* SrAu2Al2 (space group P4/nmm), (1 0 0)-oriented surface, 4.4 Å thick film: WC (remark: doubtful: it includes the strain energy of another functional's geometry) specific surface energy 1.12 J m⁻²
* Zr2ZnN (space group Cmcm): hybrid DFT (HSE06) D(E) averaged from about 0.2 eV below to about 0.2 eV above EF 0.371 states/eV per atom
* KNa2P (space group Pmmn), (0 1 0)-oriented surface, 6.4 Å thick film: hybrid DFT (HSE06) calculated Eg^dir 0.917 eV
* PtIn2 (space group Fm-3m), Cd substituting for In, 1 in 16: mTASK D(E) averaged from about 0.4 eV below to about 0.4 eV above EF 0.364 states/eV per atom
* CuAuO2 (space group I4122), Cd(Au), 1/8 substitution: DFT (r2SCAN) cell length a 4.389 angstrom, c-axis length 10.64 angstrom, mean dopant-site bond length (CN = 4) 2.208 angstrom, change in cell volume per atom 0.226 %
* ThOI2 (space group R3m): DFT-LDA (remark: doubtful: it includes the strain energy of another functional's geometry) formation enthalpy -2.67 eV atom⁻¹; vs lab value: ThOI2 (phase not stated): formation enthalpy -992.4 kJ/mol (298 K)
* Sc4Ir2Rh (space group R-3m), (0001)-oriented surface, 7.3 Å thick film: optB88-vdW (remark: doubtful: it includes the strain energy of another functional's geometry) specific surface energy 1.38 J m⁻²
* WCr4Al (space group F-43m), Sb(Cr), 1/16 substitution: DFT (r2SCAN) D(E) averaged from about 0.4 eV below to about 0.4 eV above EF 0.589 states/eV per atom
* Au5Zn2Ga2 (space group C2/m): MACE-MPA-0 (machine-learned potential) lowest q = 0 optical phonon frequency ν_opt (minus sign if imaginary) 35.72 1/cm
* Pd2AgCu5 (space group I4/mmm), neutral Ag(Cu) (next to 2 Ag, 6 Cu and 4 Pd), 32-atom host supercell, chemical potentials taken from the elemental phases: hybrid DFT (HSE06) (remark: doubtful: it includes the strain energy of another functional's geometry) formation energy E_f 0.47 eV
* PdAg2GaF6 (space group P-1), (1 1 0)-oriented surface, 9.7 Å thick film: r²SCAN+SOC (remark: doubtful: the cells may differ in a second way, such as a distortion that only some of them made, so their differences needn't come from the stated change) vacuum work function 6.05 eV
* Ta3WMo8 (space group Immm): PET-OMat-S (machine-learned potential) formation enthalpy -0.13 eV atom⁻¹
* MgCd2Zn5O8 (space group Pm): DFT (r2SCAN) electron effective mass m* 0.17 m_e
* BeZnTe2 (space group Pmc21), (010) surface, 21.4 Å film: WC E_vac − E_VBM 5.05 eV
* Sr2ZnO3 (space group Immm), neutral v(Zn), 30-atom host supercell, chemical potentials taken from the elemental phases: DFT (PBEsol) formation energy E_f 3.31 eV
* Ni5Si (space group Pmmn), neutral B(i), Ni-rich limit, 24-atom supercell: MACE-MPA-0 (machine-learned potential) formation energy E_f 0.43 eV
* WMoSSe3 (space group Pm), sheet, 1 layer: rev-vdW-DF2 directionally averaged hole effective mass (harmonic mean) 0.554 m_e
* Nb3Pd (space group Cmmm), (0 1 0)-oriented surface, 8.7 Å thick film: r²SCAN+SOC D(E) averaged from about 0.2 eV below to about 0.2 eV above EF 0.997 states/eV per atom
* CoNiCuAl3 (space group P4mm), (1 1 0)-oriented surface, 4.1 Å thick film: DFT (r2SCAN) (remark: doubtful) vacuum work function 4.77 eV
* BaY3Ru, (001)-cut slab, ~13 Å thick, indexed on the ordered crystal's axes, outermost Ba replaced by La: vdW-DF-cx (remark: doubtful) vacuum work function 2.16 eV
* Mg3RhCu2 (space group P4/mmm), (1 1 0)-oriented surface, 6.6 Å thick film: DFT (r2SCAN) calculated band-gap energy 0.00 eV
* MnPd2O6 (space group P-31m): rVV10 formation enthalpy -0.92 eV atom⁻¹
* CaZn3Ga (space group Fmm2): optB88-vdW D(E) averaged from about 0.4 eV below to about 0.4 eV above EF 0.410 states/eV per atom
* Ca2AlBiO6 (space group P21/c): hybrid DFT (HSE06) shortest interatomic contact 1.929 angstrom
* In5GaTeSe5 (space group Cm), 2D form, number of layers: 1: HSE06+D3 (remark: doubtful) E_vac − E_VBM 6.21 eV
* NbW2Mo, (010)-cut slab, with a thickness of about 9 Å, orientation given in the ordered crystal's own axes: hybrid DFT (HSE06) vacuum work function 4.64 eV
* TaReSi (space group P31m): hybrid DFT (HSE06) D(E) averaged from about 0.4 eV below to about 0.4 eV above EF 0.465 states/eV per atom
* CaMoO4 (space group I41/amd), (110) surface, 7.8 Å film: hybrid DFT (HSE06) calculated Eg^dir 5.299 eV; vs lab value: bulk CaMoO4 (I41/a): band gap 3.87 eV (powder, optical band gap)
* Sr2In2Al (space group C2/m), neutral Al(i), simulation box of 30 atoms: DFT (r2SCAN) D(E) averaged from about 0.4 eV below to about 0.4 eV above EF 0.433 states/eV per atom
* Ti4VCrN6 (space group C2/m), neutral Ti vacancy (site 1 of 2), 24-atom cell: DFT (r2SCAN) (remark: doubtful) largest local spin magnetic moment μ_spin 2.338 μB
* CrSnO2 (space group P63/mmc), neutral v(Sn), simulation box of 32 atoms: hybrid DFT (HSE06) (remark: doubtful) D(E) averaged from about 0.4 eV below to about 0.4 eV above EF 0.089 states/eV per atom, spin polarization P close to the Fermi level -0.30 %
* Hf5Si4 (space group P41212), Zr(Hf) (6-fold site), 1/20 substitution: optPBE-vdW D(E) averaged from about 0.4 eV below to about 0.4 eV above EF 0.517 states/eV per atom